{"compound": "Ca3C2H2(CN2)", "space_group": "No. 8", "method": "r²SCAN+rVV10", "volume [Å³/atom]": 14.4}
{"compound": "AgTeS", "space_group": "Pmn21", "method": "r2SCAN", "volume [Å³/atom]": 24.5}
{"compound": "orthorhombic CaF2", "observed": "CaF2 (Fm-3m): volume = 13.58 Å³/atom (diffraction)", "method": "HSE06", "volume [Å³/atom]": 12.6}
{"compound": "Li2AlSi", "space_group": "No. 216", "method": "r2SCAN", "volume [Å³/atom]": 14.9}
{"compound": "In2MoS2", "space_group": "No. 156", "method": "r²SCAN+rVV10", "volume [Å³/atom]": 21.2}
{"compound": "CaAuSi", "space_group": "No. 194", "method": "r2SCAN", "volume [Å³/atom]": 21.9}
{"compound": "DySbOS2", "space_group": "No. 31", "method": "r2SCAN", "volume [Å³/atom]": 20.9}
{"compound": "TiNbSbO6", "space_group": "No. 14", "method": "r2SCAN", "volume [Å³/atom]": 12.1}